Computed values

orthorhombic RhGe, using the r²SCAN-relaxed structure
functional: RPA
cohesive energy: 5.29 eV per atom

NbI5 (space group P-1, #2)
functional: HSE06
lattice constant a: 7.533 Å
lattice constant b: 8.302 Å
lattice constant c: 10.851 Å
cell angle α: 110.94 degrees
cell angle β: 91.52 degrees
cell angle γ: 115.14 degrees
experimental value: a = 7.591, b = 10.322, c = 6.977 Å (X-ray diffraction, on the paper's own axes)

Ba2YCu3O7 (space group Pmmm)
functional: PBE
longitudinal speed of sound: 5.39 km/s
transverse speed of sound: 2.94 km/s
Debye temperature: 404 K
experimental value: longitudinal speed of sound = 4.2 km/s (ceramic, 300 K), transverse speed of sound = 2.6 km/s (ceramic, 300 K), Debye temperature = 430 K (calorimetric, low-temperature limit)

Pd2HfGa (space group Fm-3m)
functional: B3LYP
volume: 16.9 Å³/atom

cubic TiSrO3
functional: SCAN
volume: 11.8 Å³/atom
experimental value: volume = 11.91 Å³/atom (diffraction)

CuHgSe2O6 (space group P21/c, #14)
functional: MS2
remark: in its own antiferromagnetic order
net moment: 0.00 μB/atom

Ba6Al4B14O33 (space group P-1, #2), using the r²SCAN-relaxed structure
functional: G0W0@r²SCAN
calculated band gap: 7.58 eV

Sm2O3 (space group C2/m)
functional: PET-OMat (a learned potential that was trained on PBE), at its own relaxed structure and not DFT's
volume: 15.2 Å³/atom
experimental value: volume = 14.97 Å³/atom (diffraction)